First-principles data

Within LDA+SOC, TaIrSi₂ (tantalum iridium silicide) (space group Pmc2₁) is found to have a DOS near EF (about ±0.2 eV) of 0.341 states/eV per atom.
fcc Co was studied in MACE-MPA-0 (machine-learned potential), where its VRH shear modulus G equals 105.5 GPa, its Hill-averaged Young's modulus equals 270.4 GPa, its elastic modulus C11 equals 292.7 GPa, its elastic modulus C12 equals 162.9 GPa and its elastic modulus C44 equals 146.1 GPa. In the lab, it shows a Young's modulus of 199.7 GPa (β (fcc), 298 K), a C11 of 225 GPa (298 K), a C12 of 160 GPa (298 K) and a C44 of 92 GPa (298 K). In the lab, Co (ε, hexagonal, P63/mmc) shows a shear modulus of 76 GPa.